First-principles data

compound; symmetry; case; experimental value; method; remark; result
PtSiS3; C2/m; -; -; r2SCAN+rVV10; -; heat of formation -0.69 eV/atom
Cd3NCl2I; Pm; -; -; r2SCAN+rVV10; -; heat of formation -0.64 eV/atom
AlRhF6; R-3; -; -; r²SCAN; -; electron effective mass m* 4.84 mₑ
IrSb3; Im-3; -; a = 9.253 Å, density 9.35 g/cm³ (skutterudite); r²SCAN; -; "cell length a 9.327 angstrom; ρ_calc 9.128 g cm⁻³; average nearest-neighbour interatomic distance 2.636 angstrom; shortest Ir nearest-neighbour distance 2.636 angstrom; longest Ir bond length in the first coordination shell 2.636 angstrom"
Ti2GeSSe5; P3m1; -; -; r2SCAN+rVV10; -; calculated Eg 0.00 eV
Ta6Zn2GaAl3; C2; -; -; HSE06; -; heat of formation -0.22 eV/atom
Ti3Zn2Ga; P4/mmm; -0.75% (001) biaxial strain; -; r2SCAN+SOC; -; "DOS within ~0.2 eV of EF 0.894 states/eV per atom; strain-induced change in total energy 0.642 meV atom⁻¹; mean in-plane stress (negative in compression) -1.012 GPa"
In5AlP4Sb2; P3m1; uniaxial strain ε = +1.5% along [1-100]; -; r²SCAN; -; mean strain normal to the load axis -0.432 %
Ag2TiSe3; Imm2; in the unit cell of Ag2SnSe3; -; PBEsol+DMFT; -; "largest screened d-shell local moment in the paramagnetic phase 0.000 μ_B; highest instantaneous on-site magnetic moment of the d electrons 1.500 μ_B"
BaMgAg2Si; I-4m2; in the unit cell of BaMgAg2Al; -; PBEsol; -; "DOS within ~0.2 eV of EF 0.464 states/eV per atom; directionally averaged bare plasma frequency 3.709 eV; basal-plane Drude plasma energy ħω_p 3.927 eV; bare c-axis plasma frequency ωp,c 3.230 eV; ρ0λ averaged over transport directions 21.13 10⁻¹⁶ Ω m²; (ρλ)_ab 18.41 10⁻¹⁶ Ω m²"
LaMnAsO6; P312; -; -; HSE06; -; maximum atom-resolved spin moment 2.727 μ_B
CaIrZn; Imma; -; -; HSE06; -; heat of formation -0.42 eV/atom
MnAl2; P4/mmm; -; -; r²SCAN; -; "DOS within ~0.2 eV of EF 0.435 states/eV per atom; average Fermi velocity 5.136 10⁵ m/s; electron spin polarization in an energy window around EF -24.54 %; maximum atom-resolved spin moment 2.267 μ_B"
TlInCl4Br2; P1; -; -; PET-OMat-S+D3(BJ) (machine-learned potential); -; heat of formation -1.11 eV/atom
CsAlSi; P-6m2; -; -; rSCAN; -; V/N 32.7 Å^3/atom
Zn2SCl2; P-3m1; -; -; rVV10; doubtful; hole effective mass mh* harmonically averaged over directions 0.576 mₑ